## CdAlInTe4 (I-4, tetragonal), at 2 gigapascals
PBEsol results
change in cell volume: -5.667 %

## HfMoCN (P3m1, trigonal)
PBE results
mean density of states in a window of roughly ±0.2 eV centred on EF: 0.358 states/eV per atom
⟨vF⟩: 3.567 10⁵ m/s

## Mo3Se5S, 2D sheet, -0.75% in-plane biaxial strain
Stillinger-Weber (force field) results
total energy per atom referenced to zero strain: 1.474 meV atom⁻¹
average in-plane stress σ2D (+ tensile, − compressive): -1.031 N/m

## MoReSe4, 2D sheet, at the lattice parameters of MoReS4
PBEsol results
mean nearest-neighbor separation: 2.495 angstrom
thickness between the outermost atoms: 3.671 angstrom
average Se-site bond length (3 nearest neighbors): 2.511 angstrom

## Hf2P2S (P-3m1, trigonal)
PET-OMat-S+D3(BJ) (machine-learned potential) results
wavenumber of the lowest-lying optical phonon at the Brillouin zone centre (negative if imaginary): 45.37 1/cm

## Sn9Si7 (Pm, monoclinic)
PET-MAD-S 1.6 (machine-learned potential) results
V/N: 28.2 A^3/atom

## BaHgF2Cl2 (R-3m, rhombohedral)
PBEsol results
remark: doubtful
hole eff. mass (directional harmonic avg.): 6.915 m_0

## lead dihydride (P41212, tetragonal)
PET-MAD-S 1.6 (machine-learned potential) results
V/N: 17.0 A^3/atom

## Ge3Si3N8 (Imm2, orthorhombic), -4.5% strain along [100], no Poisson relaxation
PBE results
applied uniaxial stress (σ > 0 for tension): -27.95 GPa

## SnGe3Se4 (Pm)
GW (G0W0 from PBEsol) results
calculated band gap: 0.86 eV

## SnSiO4 (I41md, tetragonal)
LDA results
calculated band gap: 2.44 eV

## Sr2InVS6 (Pmm2), at 4 GPa
PBEsol results
V/N: 22.1 A^3/atom

## monoclinic Cr3Se4, uniaxially strained by +2% along [010]
MACE-MPA-0 (machine-learned potential) results
total energy per atom referenced to zero strain: 2.170 meV atom⁻¹
applied uniaxial stress (σ > 0 for tension): 1.701 GPa

## MnMoN2 (P-6m2, hexagonal), at 3 gigapascals
PBEsol results
change in cell volume: -0.887 %

## Ca3BiPAs2 (P-6m2)
MACE-MPA-0 (machine-learned potential) results
wavenumber of the lowest-lying optical phonon at the Brillouin zone centre (negative if imaginary): 53.87 1/cm

## WSiC2 (P3m1, trigonal)
PET-OMat-S (machine-learned potential) results
bulk modulus: 220 GPa

## GeSiO4 (P21/c), +2% uniaxial strain along [001], other dimensions held
rigid-ion Morse (force field) results
total energy per atom referenced to zero strain: 4.978 meV atom⁻¹
applied uniaxial stress (σ > 0 for tension): 8.781 GPa

## RuFeSe4 (P2/m)
LDA results
Hill shear modulus: 98.04 GPa
Hill Young's modulus EH: 242.0 GPa
Hill-averaged Poisson ratio: 0.234
polycrystalline P-wave velocity: 5.985 km/s
shear sound speed (polycrystalline): 3.526 km/s

## alpha-quartz germanium dioxide
PET-MAD-S 1.6 (machine-learned potential) results
V/N: 13.7 A^3/atom
measured: volume = 13.54 Å³/atom (298 K, diffraction)

## ZrSnS2Se2 (P3m1, trigonal), uniaxially strained by -1% along [1-100]
LDA results
V/N: 22.6 A^3/atom

## germanium phosphide, 2D sheet
LAK results
VBM depth below vacuum: 5.99 eV

## LiRhAl2 (Fm-3m, cubic), at the lattice parameters of LiRhGa2
WC results
mean density of states in a window of roughly ±0.2 eV centred on EF: 0.376 states/eV per atom
⟨vF⟩: 8.108 10⁵ m/s

## HfSTe (P3m1)
PBE+rVV10L results
remark: doubtful
mean density of states in a window of roughly ±0.2 eV centred on EF: 0.210 states/eV per atom

## chalcopyrite zinc germanium arsenide (I-42d, tetragonal)
r²SCAN results
Hill shear modulus: 44.65 GPa
Hill Young's modulus EH: 110.8 GPa
elastic stiffness coefficient c11: 112.3 GPa
elastic stiffness coefficient c12: 50.17 GPa
elastic stiffness coefficient c13: 51.11 GPa